Computed values

HSE predicts that the (11$\bar{2}$0) surface plane of Nb$_{4}$AlC$_{2}$As (space group P$\bar{6}$m2) (4.8-Å-thick slab) has a N(E) within ~0.2 eV of E$_{F}$ of 0.431 states/eV per atom.
HSE06+D3(BJ) gives a neutral missing sulfur atom (v$_{S}$) (site 1 of 4) in TaSn$_{3}$S$_{8}$ (space group P$\bar{3}$m1) (supercell size: 36 atoms, reference: pure elements) (remark: doubtful: it includes the strain energy of another functional's geometry) a ΔE$_{f}$ of 2.9 eV.
rVV10 predicts that NbSn$_{3}$S$_{8}$ (space group C2/m) has a calculated band gap of 0.0 eV.
r2SCAN+rVV10 gives a sheet of FePb2C6N6 (space group P-3) (2 layers) an electron affinity of 0.8 eV.
HISS predicts that Y$_{2}$V$_{2}$O$_{7}$ (space group C2/m) (remark: doubtful: the run may have ended in a false, metastable or unconverged electronic or spin state) has a largest atomic spin magnetic moment of 0.911 μB.
In experiments on undoped GaTaO4 (P2/c), the band gap is 4.61 eV (powder, diffuse reflectance). B3PW91 gives Se substituting for Ga in wolframite-type GaTaO4 (space group P2/c) (1 in 4) (remark: doubtful) a calculated largest spacing between adjacent energy levels near the Fermi level of 2.051 eV.
r2SCAN+SOC gives gallium replacing aluminum (Ga$_{Al}$) in TiMo$_{5}$Al$_{2}$ (space group R$\bar{3}$m) (1-in-8 replacement) a substitution energy E$_{sub}$ of 0.3 eV.
vdW-DF2 gives CsClF (space group I4/mmm) a calculated band gap of 3.4 eV.
vdW-DF2 predicts that Rb$_{3}$TcO$_{4}$ (space group I$\bar{4}$2m) (remark: doubtful: it includes the strain energy of another functional's geometry) has a ΔH$_{f}$ of -1.9 eV atom⁻¹.
vdW-DF3-opt1 gives the (0 1 0) surface plane of NbV$_{2}$C (space group Cmcm) (13.2-Å-thick slab) a N(E) within ~0.2 eV of E$_{F}$ of 0.763 states/eV per atom.
HSE gives Cl substituting for O in YAsO (space group Cm) (1 in 10) (remark: doubtful: it includes the strain energy of another functional's geometry) a substitution energy E$_{sub}$ of 4.1 eV.
r2SCAN+SOC gives TiMoSi4 (space group C2/m) a N(E) within ~0.4 eV of E$_{F}$ of 0.430 states/eV per atom.
SCAN gives a neutral missing barium atom (v$_{Ba}$) (site 2 of 2) in Ba$_{3}$Ti$_{2}$SnO$_{9}$ (space group P$\bar{3}$m1) (30-atom supercell) a total spin moment m$_{s}$ of the cell of 2 μB and a largest atomic spin magnetic moment of 0.503 μB.
PBEsol+DMFT predicts that NiAs-type NiTe (space group P63/mmc) has a largest local d moment surviving at long times in the paramagnet of 0.093 μB, an instantaneous d-shell moment (maximum over sites) of 0.977 μB and a quasiparticle mass renormalization of 1.331.
MS-B86bl predicts that CeY$_{2}$In$_{3}$ (space group P4/mmm) has a N(E) within ~0.4 eV of E$_{F}$ of 1.184 states/eV per atom, a spin polarisation in the vicinity of the Fermi level of 39.59 % and a largest atomic spin magnetic moment of 1.022 μB.
GGA-PBEsol gives the (1 0 0) surface plane of ordered PbS$_{0.25}$Te$_{0.75}$ (space group C2/m) (7.3-Å-thick slab) an electron affinity of 5.0 eV.
HSE gives the (0 1 0) surface plane of CoSn$_{4}$ (space group Ccce) (23.0-Å-thick slab) an electron work function of 4.3 eV.
r²SCAN gives a (110) film of Co4Cu (about 12 Å thick ({210} on the underlying cubic axes), with Ru for the outermost Co) an electron work function of 4.2 eV.
GGA-PBEsol predicts that the (1 1 0) surface plane of VPt$_{4}$Pd$_{2}$ (space group C2/m) (3.5-Å-thick slab) has an electron work function of 5.0 eV.
MACE-MPA-0 (machine-learned potential) predicts that the (1 1 0) surface plane of TaPd$_{2}$Cu (space group P4/mmm) (4.0-Å-thick slab) has a specific surface energy of 1.7 J m-2.
PET-OMAD-S (machine-learned potential) gives Ag6Cd2HgSn3S6Se6 (space group P1) a transverse elastic wave velocity in the polycrystal of 1.530 km s⁻¹ and a Debye characteristic temperature from elastic data of 174.8 K.
WC predicts that a neutral missing zinc atom (v$_{Zn}$) in ZnWF$_{6}$ (space group R$\bar{3}$) (32-atom supercell) has a N(E) within ~0.4 eV of E$_{F}$ of 0.931 states/eV per atom.
mBEEF gives ScAgTe$_{2}$ (space group R3m) (remark: doubtful: it includes the strain energy of another functional's geometry) a ΔH$_{f}$ of -0.9 eV atom⁻¹.
r²SCAN gives rhenium replacing germanium (Re$_{Ge}$) in scheelite ZrGeO$_{4}$ (1-in-8 replacement) a calculated largest spacing between adjacent energy levels near the Fermi level of 2.627 eV and a calculated occupied-unoccupied gap of 0.542 eV.